First-principles data

revPBE run on YScAl₂N₄ [P4/mmm] finished: calculated VBM–CBM gap = 0.52 eV
PBEsol run on Na₂InScF₆ [Fm3̄m] finished: calculated VBM–CBM gap = 2.41 eV
HSE06 run on ordered Si₀.₅Ge₀.₅ [P3m1] finished: calculated VBM–CBM gap = 1.05 eV; vs measured: Si0.5Ge0.5 (alloy, amorphous): optical gap 1.43 eV (film, hydrogenated a-Si,Ge:H, about 50 at.% Ge, magnetron sputtered, Tauc plot)
HSE06 run on CrTi₃MoN₅ [I4mm] (remark: not the ground state) finished: calculated VBM–CBM gap = 0.00 eV
PBEsol run on Zn7S5Se2 [I-4m2], +3.38% shear strain between [001] and [100] finished: calculated VBM–CBM gap = 1.65 eV
r2SCAN run on ordered W₀.₂₅Mo₀.₇₅S₁.₅Se₀.₅ [P3m1], +1.5% biaxial strain in the (0001) plane finished: calculated VBM–CBM gap = 0.19 eV
r2SCAN run on Cu₂Bi₂PNCl₂ [R3m], at 1.5 GPa finished: calculated VBM–CBM gap = 0.00 eV
PBEsol run on HfZr3O8 [Pm-3m] finished: calculated VBM–CBM gap = 3.34 eV
r2SCAN+rVV10 run on ordered Sn₁.₅Ge₀.₅C [Imm2] finished: calculated VBM–CBM gap = 0.00 eV
GW (G0W0@PBE) run on HfSnO₄ [P4̄m2] finished: calculated VBM–CBM gap = 3.16 eV
LDA run on ZrSnSe₄ [P3̄m1], +1.2% biaxial strain in the (0001) plane (remark: doubtful: the gap is so narrow that the bands may be crossed or inverted) finished: calculated VBM–CBM gap = 0.10 eV
MS2 run on ordered TiTa₀.₅Nb₀.₅N₂ [P2/m], at 8 GPa finished: calculated VBM–CBM gap = 0.00 eV
AM05 run on VHI [P6₃/mmc], at 4 GPa finished: calculated VBM–CBM gap = 0.00 eV
PBE run on Heusler MnFe₂Si, +2.4% uniaxial strain along [111] finished: calculated VBM–CBM gap = 0.00 eV
GW (G0W0@PBE) run on ordered KCl₀.₅Br₀.₅ [P4/mmm], at 4.5 GPa finished: calculated VBM–CBM gap = 7.71 eV
r2SCAN run on Li₂BiSbO₄ [Pmma] finished: calculated VBM–CBM gap = 0.67 eV
PBE0 run on indium nitride (InN) [F4̄3m] finished: calculated VBM–CBM gap = 1.01 eV; vs measured: band gap 0.61 eV (zincblende, direct)
revPBE+D3(BJ) run on CaH₂O₂, two-dimensional (2D) nanosheet, +1.5% biaxial strain in its plane finished: calculated VBM–CBM gap = 3.72 eV
LDA run on ordered Mg₀.₄Zn₀.₆O [Imm2], +1% biaxial strain in the (001) plane finished: calculated VBM–CBM gap = 1.59 eV; vs measured: Mg0.4Zn0.6O (alloy, wurtzite, P63mc): optical gap 4.35 eV (film, 298 K, direct-gap plot, excitonic edge, barrier layer, optical transmittance)
PBE run on GaAlO3 [Cm], -0.75% biaxial strain in the (100) plane finished: calculated VBM–CBM gap = 3.26 eV; vs measured: GaAlO3 (alloy, R-3c): band gap 6.45 eV (film, XPS energy-loss onset)
GW (G0W0@PBEsol) run on cubic strontium titanate [Pm3̄m], -4.5% biaxial strain in the (111) plane, other dimensions held finished: calculated VBM–CBM gap = 3.50 eV; vs measured: unstrained SrTiO3 (Pm-3m): band gap 3.2 eV (powder, photoelectrochemical photocurrent spectrum)
optB86b-vdW run on klockmannite copper(II) selenide [P6₃/mmc] finished: calculated VBM–CBM gap = 0.00 eV
GW (G0W0@PBEsol) run on ordered Sn₀.₂₅Ge₀.₂₅Si₀.₅O₂ [Cmm2] finished: calculated VBM–CBM gap = 4.70 eV
LDA run on Pb₃Zr₂HfO₉ [Amm2] finished: calculated VBM–CBM gap = 2.55 eV
HSE06@PBE run on CSiO4 [I41md], -1.2% uniaxial strain along [110] finished: calculated VBM–CBM gap = 7.13 eV
optB88-vdW run on ordered Si₀.₁₂₅Ge₀.₈₇₅ [P4̄3m] finished: calculated VBM–CBM gap = 0.15 eV
LDA run on cubic hafnium oxide [Fm3̄m] finished: calculated VBM–CBM gap = 3.62 eV; vs measured: HfO2 (phase not stated): band gap 6.0 eV (gate dielectric)
PBE0 run on Bi₂FeAlO₆ [R3] finished: calculated VBM–CBM gap = 3.90 eV
revPBE run on ordered Ga₀.₅Al₁.₅BAs₃ [Cm], -0.5% biaxial strain in the (001) plane finished: calculated VBM–CBM gap = 0.44 eV
PBE+D3(BJ) run on PNbS₄ [I4̄] finished: calculated VBM–CBM gap = 0.00 eV
revPBE run on Ru4GeSi3 [R3], +0.75% uniaxial strain along [0001] finished: calculated VBM–CBM gap = 0.19 eV
r2SCAN run on KScZr₂O₆ [Pmm2] finished: calculated VBM–CBM gap = 3.50 eV